| crystal | symmetry | case | theory | remark | result | experimental value |
|---|---|---|---|---|---|---|
| Ti4AlSn | C2/m, monoclinic | - | PET-OMAD-S (machine-learned potential) | - | lowest optical phonon at the zone centre (negative if imaginary) 125.0 cm⁻¹ | - |
| MgGa2Se3Te | P1, triclinic | - | r2SCAN | - | hole mass (harmonic mean over directions) 0.441 m_e | - |
| Sn2Ge3Se2Te2S | Cm, monoclinic | - | PET-OMat-S (machine-learned potential) | - | highest zone-centre vibration of the computed cell 216.0 cm⁻¹ | - |
| LiSr2AgSb2 | P-6m2 | - | r2SCAN+D4 | - | volume 28.1 Å³/atom | - |
| Hf3TaCN3 | Pm-3m, cubic | - | SevenNet-l3i5 (machine-learned potential) | - | bulk modulus 280 GPa | - |
| MgBe7S5Se3 | P3m1, trigonal | - | PBEsol | - | elastic constant C13 38.58 GPa; elastic constant C33 183.4 GPa; elastic constant C44 33.57 GPa; Poisson's ratio (Hill average) 0.265; longitudinal speed of sound in a polycrystal 6.802 km/s; transverse speed of sound in a polycrystal 3.845 km/s | - |
| Ag3Cu | I4/mmm, tetragonal | - | PBEsol | - | phonon-limited resistivity at 300 K 2.1 μΩ cm | - |
| K2TiRuO6 | Amm2 | - | HSE06 | - | density of states within about 0.2 eV of the Fermi level 0.153 states/eV per atom | - |
| Cu2MgSiS4 | Pc, monoclinic | - | HSE12s | - | calculated band gap 3.48 eV | Cu2MgSiS4 (Pmn21): band gap = 3.2 eV (powder, UV/Vis/NIR diffuse reflectance) |
| TlCdRhCl6 | P312, trigonal | - | PBEsol | - | lowest optical phonon at the zone centre (negative if imaginary) 28.54 cm⁻¹; mean electronic relative permittivity 4.269; long-wavelength refractive index (mean over directions) 2.066 | - |
| Ba2Cu2STeSe | Cm, monoclinic | -1% biaxial strain in the (001) plane | HSE06 | - | lattice constant a 12.54 Å; lattice constant b 4.254 Å; lattice constant c 7.957 Å; density 5.821 g/cm³; mean distance to the nearest neighbour 2.628 Å; shortest distance from Ba to its first shell of neighbours 3.000 Å | - |
| MoCrN | P4/nmm | - | PBEsol+DMFT | - | calculated band gap 0.00 eV | - |
| Cd2AsI | I-42d, tetragonal | at 2 GPa | HSE06 | - | calculated smallest direct gap 1.560 eV | - |
| Al2NP | P3m1, trigonal | at 3 GPa | mBEEF | - | volume 14.5 Å³/atom | - |
| Ca2CuO2F2 | I4/mmm, tetragonal | - | HSE06 | - | formation energy -2.62 eV/atom | - |
| Cs4BeBi2 | R-3m, rhombohedral | - | r2SCAN | - | density 4.278 g/cm³; mean distance to the nearest neighbour 3.230 Å; lattice constant a 6.554 Å; lattice constant c 30.01 Å; mean distance from the Bi site to its first shell of neighbours 2.344 Å | - |
| As2Se3 | C2/m, monoclinic | -1% uniaxial strain along [010] | rVV10 | - | lowest optical phonon at the zone centre (negative if imaginary) 44.63 cm⁻¹ | - |
| Cu4SnGeS6 | Cm, monoclinic | +1% biaxial strain in the (100) plane | HSE06 | - | calculated smallest direct gap 0.702 eV; energy relative to the unstrained cell 1.713 meV/atom; mean in-plane stress, positive in tension 1.398 GPa | - |
| MnCdSe2 | R-3m, rhombohedral | on the lattice of MnHgSe2 | r2SCAN | without LO-TO splitting | highest zone-center phonon frequency 291 cm-1 | - |
| TlIn3H4Se4 | P1, triclinic | on the lattice of TlIn3H4S4 | r2SCAN+D3(BJ) | - | mean distance to the nearest neighbour 1.984 Å; mean distance from the Se site to its first shell of neighbours 2.649 Å | - |
| Nb2Si | I4/mcm, tetragonal | - | HSE06 | - | density of states within about 0.2 eV of the Fermi level 0.451 states/eV per atom | - |
| Cd2Zr3O8 | C2/m, monoclinic | -1.6% uniaxial strain along [001] | r2SCAN | - | static dielectric constant 18.0 | - |
| Ti3Sn2S5Se5 | P3m1, trigonal | at 2 GPa | r2SCAN+D3(BJ) | - | change in volume -5.058 % | - |
| Mg6AlGa | P4/mmm, tetragonal | - | PBEsol | - | density of states within about 0.2 eV of the Fermi level 0.423 states/eV per atom | - |